Calculated properties

When a neutral Mg vacancy (site 4 of 7) in Mg-Y-Sn compound Mg<sub>14</sub>YSn in Amm2, No. 38 (simulation box of 32 atoms) is calculated with optB88-vdW, the DOS within ~0.4 eV of E<sub>F</sub> is 0.460 states/eV per atom. When the V-Ir-Cu-Ga compound VIrCuGa in F-43m, No. 216 is calculated with DFT (PBEsol), the a-axis length is 5.950 Å, the density is 11.87 g/cm3, the average distance from each atom to its closest neighbor is 2.576 Å and the shortest interatomic distance d<sub>min</sub> is 2.576 Å. When the (110) surface plane of Ru-Co-Ni-Al compound Ru<sub>3</sub>CoNiAl<sub>5</sub> in P4mm, No. 99 (4.2 Å thick layer) is calculated with r2SCAN meta-GGA, the DOS within ~0.2 eV of E<sub>F</sub> is 0.720 states/eV per atom, the spin polarization near E<sub>F</sub> is -1.98 % and the maximum spin magnetic moment on a single atom is 1.501 Bohr magnetons. Measurements on LiBaSb (P63/mmc) find a = 4.898, c = 9.014 Å (293 K, diffraction). When LiBaSb in P63/mmc is calculated with r2SCAN meta-GGA, the a-axis length is 4.922 Å and the lattice parameter c is 9.191 Å. When ErBi<sub>2</sub>O<sub>4</sub>I in P4/mmm, No. 123 is calculated with DFT (PBEsol), the maximum spin magnetic moment on a single atom is 2.854 Bohr magnetons. When Ni6BSi2 in P31m is calculated with r2SCAN meta-GGA, the a-axis length is 6.060 Å and the lattice parameter c is 2.832 Å. When a neutral Ni vacancy (site 4 of 4) in Pt-Pd-Ni compound Pt<sub>2</sub>PdNi<sub>9</sub> in P4/mmm, No. 123 (48-atom cell, μ<sub>i</sub> = μ<sub>i</sub>(pure element)) is calculated with DFT (PBEsol), the formation energy E<sub>f</sub> is 1.41 eV. We ran DFT (PBEsol) on the ordered In<sub>0.5</sub>Ga<sub>0.5</sub>As (11-20) surface in R-3m, No. 166 (3.9 Å thick layer) (remark: doubtful) and found that its work function is 4.75 eV.